Computed values

Calculations on Ag2SnSiTe4 (space group C2) with hybrid DFT (HSE06) yield a theoretical band-gap energy of 0.51 eV.

With PET-OMat-S (machine-learned potential), we obtain for BiLa₂Te (space group Cmme, orthorhombic) (-0.75% (001) biaxial strain) an average volume per atom of 35.2 A^3/atom.

When Li2O (Fm-3m) at ambient pressure is measured, the density is 2.02 g/cm³. Calculations on lithium oxide (Li₂O) (space group Pnma, orthorhombic) (under an applied pressure of 8 GPa) with hybrid DFT (HSE06) yield a length of lattice vector a of 4.926 angstrom, a b of 3.002 angstrom, a lattice parameter c of 5.656 angstrom, a mass density of 2.373 g/cc, a mean nearest-neighbor separation of 1.897 angstrom and a d_min(O–first shell) of 1.884 angstrom.

With hybrid DFT (HSE06), we obtain for Re₃Sb₂V₃ (space group R32, rhombohedral) (remark: doubtful: it includes the strain energy of another functional's geometry) a heat of formation of -0.02 eV atom⁻¹.

With DFT-PBEsol, we obtain for CoPtAgAl3 (space group I4/mmm) a S-wave velocity of the polycrystalline material of 2.290 km s⁻¹ and a θD from elastic constants of 318.9 K.

Calculations on ordered CaIn₀.₈Al₀.₂ (space group P4/mmm, tetragonal) (in the unit cell of Ca₅Mg₄Al) with r2SCAN-L yield a theoretical band-gap energy of 0.00 eV.

Calculations on Ba₂BiSb₃Se₈ (space group Cm, monoclinic) with r2SCAN+D3(BJ) yield an average volume per atom of 30.9 A^3/atom.

Calculations on Mg₃Ni₄V (space group R3̄m, rhombohedral) with DFT-PBEsol yield a heat of formation of -0.09 eV atom⁻¹.

Calculations on P₂S₂Te (space group I4/mmm, tetragonal) with DFT-PBEsol yield an average volume per atom of 18.6 A^3/atom.

As measured, C4H12Al2B12Cl12 (P21/c) at ambient pressure has a volume of 15.47 Å³/atom (100 K, diffraction). Calculations on C₄H₁₂Al₂B₁₂Cl₁₂ (space group P2₁/c, monoclinic) (under an applied pressure of 1 GPa) with r2SCAN+D3(BJ) yield an average volume per atom of 14.1 A^3/atom.

With hybrid DFT (HSE06), we obtain for lithium tantalate (LiTaO₃) (space group Pm3̄m, cubic) (remark: doubtful) a directional harmonic mean hole mass ⟨1/mh*⟩⁻¹ of 1.585 m₀.

Calculations on STe₂Zn₃ (space group P3m1, trigonal) (ε = +1% along [11̄00], all other strain components zero) with AK13 yield a directional harmonic mean hole mass ⟨1/mh*⟩⁻¹ of 0.435 m₀.